Simulation summary

LDA run on BaSrNbPbO₆ (Pmmm) finished: near-Fermi-level density of states (DOS, window half-width ≈ 0.2 eV) = 0.061 states/eV per atom
MACE-MPA-0 (machine-learned potential) run on Al4P2AsSb (R3m) finished: formation energy from the elements = -0.43 eV atom⁻¹
PBE run on lanthanum nickel phosphide (La₆Ni₆P₁₇) (I4̄3m) finished: cell parameter a = 10.19 Å [experimental value: a = 10.174 Å (295 K, powder X-ray diffraction)]
PBE+D3(BJ) run on MoVS₂Se₂ (P3m1) finished: formation energy from the elements = -0.84 eV atom⁻¹
r²SCAN0 run on lead hafnium tin oxide (Pb₂HfSnO₆) (P4mm) finished: calculated minimum direct band gap = 4.838 eV
SevenNet-0 (machine-learned potential) run on intermetallic WCu (R3̄m), (0001) plane strained biaxially by -2.25%, remaining dimensions unchanged finished: E(ε) − E(0) = 59.21 meV atom⁻¹, mean in-plane stress σ_∥ (positive = tensile) = -30.57 GPa
LDA run on InBN₂ (P3m1) finished: lowest zone-centre optic mode frequency (negative when imaginary) = 42.79 cm⁻¹
PBE run on rutile HfO₂, +1% (001) biaxial strain finished: E(ε) − E(0) = 2.615 meV atom⁻¹, mean in-plane stress σ_∥ (positive = tensile) = 3.527 GPa
PBE run on monoclinic Ni₄B₃, +3% (100) biaxial strain finished: average volume per atom = 8.9 Å³ per atom [experimental value: unstrained Ni4B3 (C2/c): volume 8.52 Å³/atom (diffraction)]
Stillinger-Weber (force field) run on Cd₂ZnSTe₂ (P3m1) finished: average volume per atom = 28.5 Å³ per atom
AM05 run on double perovskite MgPb₂TeO₆ (Fm3̄m) finished: electron band mass = 0.47 m_e
PBE+rVV10L run on cerium nickel silicide (CeNiSi₂) (Cmcm), -3% (001) biaxial strain finished: calculated VBM–CBM gap = 0.00 eV [experimental value: unstrained CeNiSi2 (Cmcm): band gap 0 eV (a metal, no gap)]
r2SCAN run on Ge (P6₃/mmc) finished: near-Fermi-level density of states (DOS, window half-width ≈ 0.2 eV) = 0.426 states/eV per atom
GFN1-xTB (tight binding) run on MoWS4 (P-6m2) (remark: doubtful: it relaxed to a cell whose proportions differ from the given one's by over 8%) finished: average volume per atom = 17.3 Å³ per atom
LDA run on strontium lead zirconium oxide (SrPbZr₂O₆) (Pmm2), +1.6% (010) biaxial strain finished: calculated VBM–CBM gap = 3.26 eV
MS2 run on ZrGeSi₂O₈ (C2/m) finished: hole conductivity effective mass (directional harmonic mean) = 1.510 m_e
GW (G₀W₀@PBE) run on tetragonal PbTiO3 (P4mm), +1.6% uniaxial strain along [001], other dimensions held finished: calculated minimum direct band gap = 4.514 eV
PBEsol run on rock-salt LiI, under 1 GPa pressure finished: average volume per atom = 24.7 Å³ per atom [experimental value: LiI (Fm-3m) at ambient pressure: volume 27.00 Å³/atom (diffraction)]
PBE+D3(BJ) run on Ta₂W₂S₅Se₃ (Cm), +3% (100) biaxial strain finished: calculated VBM–CBM gap = 0.00 eV
PBE run on Pb3CdS4 (R-3m), +3% biaxial strain in the (0001) plane finished: calculated minimum direct band gap = 0.650 eV
PBE run on orthorhombic SrH₂, (001) plane strained biaxially by -3.6%, remaining dimensions unchanged finished: electron band mass = 0.58 m_e
PBE+U run on intermetallic Eu₃Co₅Ni₃Zn₄ (P6₃mc) finished: cell parameter a = 8.738 Å, c = 7.446 Å
PBEsol run on SiC (I-4m2) finished: average volume per atom = 10.5 Å³ per atom [experimental value: SiC (R3m): volume 10.35 Å³/atom (diffraction)]
revPBE run on ThCr2Si2-type LaPd₂As₂ finished: formation energy from the elements = -0.87 eV atom⁻¹
LDA run on Al₂NP (P3m1), -0.5% (0001) biaxial strain finished: E(ε) − E(0) = 0.508 meV atom⁻¹, mean in-plane stress σ_∥ (positive = tensile) = -1.161 GPa
HSE06 run on TiGeO₄ (F4̄3m) finished: calculated minimum direct band gap = 5.939 eV
PBEsol run on magnesium zinc oxide (MgZnO₂) (P4/mmm), -2.4% [110] uniaxial strain finished: calculated minimum direct band gap = 2.911 eV [experimental value: MgZnO2 (alloy, P63mc): band gap 4.5 eV (film)]
r2SCAN run on CsKAgScCl₆ (F4̄3m) finished: hole conductivity effective mass (directional harmonic mean) = 0.941 m_e
GFN1-xTB (tight binding) run on niobium zirconium selenide (NbZr₃Se₈) (Pmm2) (remark: doubtful: it relaxed to a cell whose proportions differ from the given one's by over 8%) finished: lowest zone-centre optic mode frequency (negative when imaginary) = -46.46 cm⁻¹
PBEsol run on intermetallic MgPb (P6̄m2) finished: lowest zone-centre optic mode frequency (negative when imaginary) = 79.92 cm⁻¹
PBE run on intermetallic Ni₃Cu₃Sn₂ (Pm), +1.5% (001) biaxial strain finished: distance from Sn to its farthest first-shell neighbor = 2.817 Å, out-of-plane strain normal to (001) = -1.502 %
PBE+D3(BJ) run on Ga₈P₇Sb (Cm) (remark: doubtful: it includes the strain energy of another functional's geometry) finished: formation energy from the elements = -0.33 eV atom⁻¹